Computed values

* rhombohedral silver chromium disulfide (AgCrS2) (R-3m): r²SCAN (remark: the magnetic order is undecided) largest atomic magnetic moment 2.70 Bohr magnetons, Js 0.00 T, energy of the lowest non-ferromagnetic order relative to the ferromagnetic state -0.4 meV per magnetic atom [experimental value: AgCrS2 (R3m): ordered moment 2.66 μB (for Cr, at 1.5 K, by neutron diffraction, on a powder)]
* MnS (Pbcm): HSE computed band gap 2.78 eV